Mn3O4 (space group #141) by r²SCANh => mean atomic volume 11.1 Å³ per atom [observed: volume = 11.21 Å³/atom (diffraction)]
rhombohedral As by optB88-vdW => mean atomic volume 23.0 Å³ per atom [observed: volume = 21.52 Å³/atom (299 K, diffraction)]
CrB-type PrNi by PET-OMat (a learned potential that was trained on PBE), at its own relaxed structure and not DFT's => mean atomic volume 22.3 Å³ per atom [observed: volume = 22.06 Å³/atom (diffraction)]
CdI2-type TiCl2 (space group #164) by DFT (r2SCAN) => mean atomic volume 23.1 Å³ per atom
PbCuAsS3 (space group #31) by rVV10 => mean atomic volume 23.5 Å³ per atom [observed: volume = 22.44 Å³/atom (diffraction)]
rocksalt RbCl (space group #225) by vdW-DF-cx => mean atomic volume 35.8 Å³ per atom [observed: volume = 35.63 Å³/atom (diffraction)]
RbTbSe2 (space group #166) by vdW-DF3-opt2 => mean atomic volume 30.1 Å³ per atom [observed: volume = 30.37 Å³/atom (153 K, diffraction)]
CsCl-type ScAu by PBE+D3 => mean atomic volume 18.9 Å³ per atom [observed: volume = 19.14 Å³/atom (diffraction)]
wurtzite CuH by revPBE => mean atomic volume 8.3 Å³ per atom [observed: volume = 8.36 Å³/atom (diffraction)]
calcite-type FeBO3 by HSEsol => mean atomic volume 8.7 Å³ per atom [observed: volume = 8.95 Å³/atom (diffraction)]
β-K2SO4-type Tl2SeO4 by BLYP (remark: it relaxed far from the starting structure) => mean atomic volume 23.1 Å³ per atom [observed: volume = 18.84 Å³/atom (291 K, diffraction)]
NdIr2 (space group Fd-3m) by rev-vdW-DF2 => mean atomic volume 18.6 Å³ per atom [observed: volume = 18.33 Å³/atom (diffraction)]
hcp Hf (space group #194) by HSE06+D3 => mean atomic volume 21.7 Å³ per atom [observed: volume = 22.35 Å³/atom (diffraction)]
ZrB12 (space group #225) by vdW-DF3-opt2 => mean atomic volume 7.7 Å³ per atom [observed: volume = 7.82 Å³/atom (293 K, diffraction)]
Li(H2SeO3)(HSeO3) (space group #7) by DFT (PBE) => mean atomic volume 11.9 Å³ per atom [observed: volume = 10.77 Å³/atom (diffraction)]
orthorhombic FeTe2 by DFT (r2SCAN) => mean atomic volume 21.2 Å³ per atom [observed: volume = 21.44 Å³/atom (diffraction)]
ZnB12O14(OH)10 (space group #14) by RPBE => mean atomic volume 9.8 Å³ per atom [observed: volume = 8.94 Å³/atom (296 K, diffraction)]
tetragonal CeC2 by PBE+D3 => mean atomic volume 14.5 Å³ per atom [observed: volume = 16.21 Å³/atom (diffraction)]
HoN (space group Fm-3m) by HSE06+D3 => mean atomic volume 13.8 Å³ per atom [observed: volume = 14.47 Å³/atom (diffraction)]
skutterudite CeRu4P12 by vdW-DF3-opt2 => mean atomic volume 15.4 Å³ per atom
bytízite (Cu3SbSe3) by hybrid DFT (HSE06) => mean atomic volume 21.2 Å³ per atom [observed: volume = 20.70 Å³/atom (diffraction)]
spinel ZnGa2O4 (space group Fd-3m) by rVV10 => mean atomic volume 10.9 Å³ per atom
ThOTe (space group P4/nmm) by revTPSS => mean atomic volume 21.5 Å³ per atom [observed: volume = 21.47 Å³/atom (diffraction)]
rutile-type NiF2 by optB86b-vdW => mean atomic volume 11.2 Å³ per atom [observed: volume = 11.12 Å³/atom (diffraction)]
K2Mg(CO3)2 (space group #166) by vdW-DF-cx => mean atomic volume 12.1 Å³ per atom
Na3AlF6 (space group #14) by optB86b-vdW => mean atomic volume 11.8 Å³ per atom [observed: volume = 11.74 Å³/atom (diffraction)]
Ni2HfGa (space group Fm-3m) by DFT (PBEsol) => mean atomic volume 13.5 Å³ per atom [observed: volume = 13.81 Å³/atom (diffraction)]
Nd2Te3 (space group #62) by DFT (PBE) => mean atomic volume 33.0 Å³ per atom [observed: volume = 31.72 Å³/atom (153 K, diffraction)]
LiMnPO4 (space group Pnma) by r²SCAN+U => mean atomic volume 10.8 Å³ per atom [observed: volume = 10.81 Å³/atom (diffraction)]
rock-salt LaS (space group Fm-3m) by BEEF-vdW => mean atomic volume 25.8 Å³ per atom [observed: volume = 25.08 Å³/atom (diffraction)]
SbTeI (space group #12) by AM05 => mean atomic volume 39.2 Å³ per atom [observed: volume = 34.63 Å³/atom (diffraction)]
rocksalt NaCl by r²SCAN0 => mean atomic volume 21.9 Å³ per atom [observed: volume = 22.43 Å³/atom (298 K, diffraction)]